With LDA, we obtain for Ti4V3N7 in C2/m (+2% uniaxial strain along [100], other dimensions held) a density of states within about 0.4 eV of the Fermi level of 0.512 states/eV per atom, an energy relative to the unstrained cell of 6.148 meV/atom and a uniaxial stress, positive in tension of 10.63 GPa.
Calculations on CsPt2Se3 in R-3m (at 4 GPa) with GGA-PBEsol yield a volume of 25.0 Å³ per atom.
With HSE, we obtain for tetragonal germanium dioxide a calculated band gap of 3.65 eV. Experimentally, GeO2 (P42/mnm) has a band gap of 4.68 eV (rutile, 10 K, optical absorption).
Calculations on Cd7S6Se in R3m (-1.5% biaxial strain in the (0001) plane) with GGA-PBE yield a hole mass (harmonic mean over directions) of 0.371 m_e, an energy relative to the unstrained cell of 3.932 meV/atom and a mean in-plane stress, positive in tension of -1.405 GPa.
With SCAN, we obtain for an atomically thin sheet of WMo2S6 an electron affinity of 4.15 eV.
Calculations on Ni2GeSi in Pmc21 (-1.5% uniaxial strain along [010]) with GGA-PBE yield a volume of 13.0 Å³ per atom.
Calculations on an atomically thin sheet of MnBi2S4 (+1% biaxial strain in its plane) with HSE yield a largest spin moment on one atom of 4.485 μB.
With r2SCAN+rVV10, we obtain for Ge2SSe in Pmc21 a volume of 22.4 Å³ per atom.
With r²SCAN, we obtain for CePd2Ge2 in I4/mmm (at 8 GPa) (remark: doubtful) a density of states within about 0.2 eV of the Fermi level of 1.058 states/eV per atom.
With PBE0, we obtain for InAl3PAs3 in Pm a calculated band gap of 2.47 eV.
Calculations on BaTi2SnO6 in P4/mmm with r²SCAN (remark: doubtful) yield a hole mass (harmonic mean over directions) of 1.478 m_e.
Calculations on SrMn2As2 in P-3m1 (spins alternating (11-20) planes) with LDA (remark: doubtful: it includes the strain energy of another functional's geometry) yield an energy relative to the ferromagnetic start of 70.79 meV per Mn atom.
With rev-vdW-DF2, we obtain for 1T-TiSe2 in P-3m1 (at 3 GPa) a volume of 20.1 Å³ per atom. Measurements on TiSe2 (P-3m1) at ambient pressure find a volume of 21.80 Å³/atom (diffraction).
Calculations on TiSi (titanium monosilicide) in Cmmm (started as Cmmm) with GGA-PBEsol yield a volume of 14.1 Å³ per atom.
Calculations on NiAlCo in P3m1 with GGA-PBEsol yield a net magnetic moment of 0.00 μB per atom.
With GFN1-xTB (tight binding), we obtain for B8N7P in Pm (+0.8% uniaxial strain along [010]) an energy relative to the unstrained cell of 0.908 meV/atom and a uniaxial stress, positive in tension of 5.448 GPa.